- Mg3P16Te3 (Pmn21): r2SCAN+rVV10 mean atomic volume 24 Å³/atom
- X2-scandium monosilicate: r2SCAN mean atomic volume 12 Å³/atom
- hexagonal Ca-Cu-Zn-Al compound CaCuZnAl$_{3}$ (P-6m2, no. 187): r2SCAN mean atomic volume 18 Å³/atom
- monoclinic mercury telluride HgTe$_{6}$ (C2, no. 5): r2SCAN mean atomic volume 35 Å³/atom
- monoclinic copper beryllium fluoride CuBeF$_{4}$ (P2$_{1}$/c, no. 14): r2SCAN+U+rVV10 mean atomic volume 11 Å³/atom
- 2H-AgNiO2 (P63/mmc): r2SCAN mean atomic volume 11 Å³/atom; vs expt.: AgNiO2 (R-3m): volume = 11.45 Å³/atom (diffraction)
- LiAl4O5(OH)3 (Cm): r2SCAN mean atomic volume 8 Å³/atom
- monoclinic hafnium niobium sulfide HfNb$_{3}$S$_{8}$ (P2/m, no. 10): vdW-DF-cx mean atomic volume 19 Å³/atom
- rhombohedral calcium yttrium indium telluride Ca$_{2}$Y$_{3}$In$_{3}$Te$_{8}$ (R-3m, no. 166): r2SCAN mean atomic volume 34 Å³/atom
- orthorhombic lithium superoxide (Cmc2$_{1}$, no. 36): r2SCAN mean atomic volume 9 Å³/atom; vs expt.: LiO2 (Fm-3m): volume = 8.59 Å³/atom (diffraction)
- cubic calcium aluminum oxide Ca$_{2}$Al$_{3}$O$_{6}$ (I-43m, no. 217): HSEsol mean atomic volume 16 Å³/atom
- cubic Hf$_{3}$B$_{4}$O$_{12}$ (I-43d, no. 220): r2SCAN mean atomic volume 12 Å³/atom
- tetragonal yttrium tin sulfide Y$_{5}$SnS$_{4}$ (I4/m, no. 87): r2SCAN+rVV10 mean atomic volume 23 Å³/atom
- K4Sr28Sn11Bi28 (P-4): r2SCAN+rVV10 mean atomic volume 39 Å³/atom
- alpha-vanadium oxysulfate (P4/n, no. 85): r2SCAN+U+rVV10 mean atomic volume 11 Å³/atom; vs expt.: volume = 11.48 Å³/atom (diffraction)
- rhombohedral Sc-Mo-Ni compound Sc$_{2}$Mo$_{3}$Ni (R-3m, no. 166): r2SCAN mean atomic volume 17 Å³/atom
- Rh2SiAs2Te (P21): HSEsol mean atomic volume 18 Å³/atom
- orthorhombic AlSiS$_{3}$ (Cmc2$_{1}$, no. 36): HSE06+D3 mean atomic volume 18 Å³/atom
- Tl2MgTe2 (P-3m1): r2SCAN+rVV10 mean atomic volume 32 Å³/atom
- BaAl4GeTe8 (C2, monoclinic): r2SCAN mean atomic volume 35 Å³/atom
- cubic lanthanum mononitride (F-43m, no. 216): HSE06 mean atomic volume 22 Å³/atom; vs expt.: LaN (Fm-3m): volume = 18.62 Å³/atom (diffraction)
- tetragonal Zr$_{4}$ScC$_{4}$O (I4/m, no. 87): r2SCAN mean atomic volume 13 Å³/atom
- tetragonal Al$_{2}$Ba$_{4}$NaB$_{8}$O$_{18}$Cl$_{3}$ (P4$_{2}$nm, no. 102): r2SCAN mean atomic volume 14 Å³/atom; vs expt.: volume = 13.74 Å³/atom (293 K, diffraction)
- orthorhombic tungsten molybdenum rhenium carbide W$_{2}$MoReC$_{4}$ (Amm2, no. 38): PBEsol mean atomic volume 10 Å³/atom
- trigonal Na$_{4}$C$_{4}$As (P-3m1, no. 164): r2SCAN mean atomic volume 20 Å³/atom
- orthorhombic NaK$_{2}$PO$_{4}$ (Pnma, no. 62): r2SCAN mean atomic volume 15 Å³/atom
- La2Mo3O12 (C2/c): HSE06 mean atomic volume 15 Å³/atom; vs expt.: volume = 15.21 Å³/atom (diffraction)
- cubic Be$_{12}$Si$_{8}$BAsO$_{24}$ (P-43m, no. 215): r2SCAN mean atomic volume 10 Å³/atom
- Nb3TeI2Br2Cl3 (Cm): r2SCAN+rVV10 mean atomic volume 28 Å³/atom
- triclinic LiSi$_{11}$B$_{6}$ (P-1, no. 2): r2SCAN mean atomic volume 15 Å³/atom
- monoclinic barium rhenium osmium silicide BaReOs$_{3}$Si$_{4}$ (Cm, no. 8): BEEF-vdW mean atomic volume 18 Å³/atom
- tetragonal calcium hafnium vanadium oxide CaHfV$_{2}$O$_{8}$ (I-4, no. 82): r2SCAN mean atomic volume 11 Å³/atom